First-principles data

According to r2SCAN, the ZnIrCoNb (111) surface (#216) (terminated by half a layer of Co over Zn) has a work function φ of 4.25 eV.
According to HSE06, a H interstitial defect (H_{i}) in orthorhombic palladium disulfide has a charge-state transition level (1+/1−) referenced to the VBM of 0.43 eV and a charge-state transition level (1+/1−) under the CBM of 0.43 eV.
At the r2SCAN level, a random alloy of Y2.5Lu2.5Ge3 (#193) shows a volume of 24.0 Å³ per atom.
At the r2SCAN+U level, the (101) surface of NiV2Te2O10 (P-1) (ending in O over half a plane of Te and O) shows a surface formation energy of 0.60 J/m².
In experiments on Y2WO6 (P212121), the volume is 12.98 Å³/atom (diffraction). At the r2SCAN level, Y2WO6 (P2/c) shows a volume of 12.4 Å³ per atom.
According to HSE06, a random alloy of As2Te1.111Se1.889 (#12) has a calculated Eg of 0.92 eV.
According to PBE0, N substituting for O adjacent to N substituting for O (N_{O}–N_{O}) in baddeleyite-type hafnia (remark: N_O–N_O(+6) may not be converged) has a complex binding energy for N_{O}²⁺ + N_{O}⁴⁺ -> (N_{O}–N_{O})⁶⁺ (positive if bound) of 1.47 eV.
At the r2SCAN+rVV10 with HSE06 band edges level, a native S interstitial (S_{i}) in ordered CdSe0.25S0.75 (#31) (defect formation energy minimized over growth conditions) shows a formation energy with the Fermi level at midgap of 1.45 eV.
According to r2SCAN, the Cu2Y2O5 (001) surface (#62) (terminated by CuO2 over Y2CuO3, from the bulk band edges) has a conduction band minimum below the vacuum level of 3.98 eV.
At the r2SCAN with HSE06 band edges level, Mg substituting for Ga (Mg_{Ga}) in GaLiK2F6 (#225) (remark: further charges may be stable) shows a no. of unpaired e⁻ (charge 0) of 1 and a no. of unpaired e⁻ (charge -1) of 0.00.
At the r2SCAN+rVV10 level, the CuC4N2H4Cl2 (100) surface (#12) (terminated by 2 H over Cl) shows an atom-projected moment m of the Cu atoms closest to the surface of 0.61 μ_B.
According to r2SCAN, the (10-4) surface of Ge7Si9 (P1) (ending in Ge4Si4 over Ge3Si5) has a work function φ of 4.74 eV.